At the PBEsol level, ordered Sn0.5Si0.5O2 in C2 (under 2 GPa) shows a computed min. direct gap of 2.982 eV.

According to r²SCAN+rVV10, h-BN in P63/mmc has a computed min. direct gap of 4.143 eV. As measured, BN (hexagonal (h-BN), P63/mmc) has a smallest direct gap of 6.45 eV (film, doped, 300 K, photocurrent excitation spectroscopy).

At the GW (G₀W₀@PBE) level, LuYO3 in P3m1 (remark: doubtful: the result may have an error that comes from the set-up or the analysis) shows a computed min. direct gap of 4.405 eV.

At the TPSS level, SiSn in R-3m shows a computed min. direct gap of 0.468 eV.

According to HSE06, ordered CdSe0.75Te0.25 in P3m1 has a computed min. direct gap of 0.920 eV.

At the GW (G₀W₀@PBE) level, Ge3SiO8 in C2/m (-2.4% uniaxial strain along [100], other dimensions held) shows a computed min. direct gap of 4.961 eV.

According to HSEsol, Zr3TiSe8 in P-43m has a computed min. direct gap of 1.067 eV.

According to r2SCAN, a sheet of HfZrN2Br2 has a computed min. direct gap of 2.558 eV.

According to HSE06, ottemannite tin sesquisulfide (shear strain of +2.25% between the [010] and [001] directions) has a computed min. direct gap of 1.165 eV.

At the r2SCAN level, Sc3GaN4 in C2/m (at 6 GPa) shows a computed min. direct gap of 1.686 eV.

According to PBE, tetragonal ZrOS in P4/nmm (-3% uniaxial strain along [110]) has a computed min. direct gap of 0.702 eV.

According to WC, CsLaCl4 in R-3m (under 4.5 GPa) has a computed min. direct gap of 4.381 eV.

At the PBE level, ordered Sc0.75Al0.25N in Pm shows a computed min. direct gap of 1.676 eV.

At the PBE level, YScAlN3 in Imm2 ((001)-plane biaxial strain: +3.6%, cell clamped out of plane) shows a computed min. direct gap of 1.374 eV.

According to PBEsol, ZrO2 (zirconium dioxide) in P42/nmc ((001)-plane biaxial strain: -2.4%, cell clamped out of plane) has a computed min. direct gap of 4.231 eV. Experiment gives ZrO2 (tetragonal, P42/nmc) a smallest direct gap of 5.87 eV (film, nanostructure, 5 nm layers in Al2O3 nanolaminate, Al2O3 absorption subtracted, optical transmission and reflection).

According to HSE06@PBE, paraelectric lithium niobate has a computed min. direct gap of 4.603 eV. In experiments on LiNbO3 (R3c), the smallest direct gap is 3.8 eV (single crystal, optical absorption).

At the GLLB-SC level, ZnY2Se4 in I-42m shows a computed min. direct gap of 3.308 eV.

According to HSE06@PBE, ordered ZnGe0.5Si0.5N2 in P21 (uniaxially strained by -2% along [100]) has a computed min. direct gap of 3.936 eV.

At the HSE06 level, Al3AsSb2 in Imm2 shows a computed min. direct gap of 1.844 eV.

According to GW (G₀W₀@PBE), rock-salt aluminum nitride has a computed min. direct gap of 7.431 eV. Measurements on AlN (F-43m) find a smallest direct gap of 5.93 eV (film, spectroscopic ellipsometry).

According to GW (G₀W₀@PBEsol), O3-sodium cobalt oxide (uniaxially strained by +3% along [1-100]) has a computed min. direct gap of 1.663 eV.

According to GW (G₀W₀@PBE), HfGeSi2O8 in Pm has a computed min. direct gap of 4.024 eV.

According to PBEsol, PbSnTe2 in R-3m has a computed min. direct gap of 0.243 eV.

According to GW (G₀W₀@PBE), BaTiO3 (BTO) in Amm2 has a computed min. direct gap of 3.927 eV. In experiments on BaTiO3 (tetragonal, P4mm), the smallest direct gap is 3.05 eV (single crystal, 298 K, from k^2 extrapolation, optical absorption edge).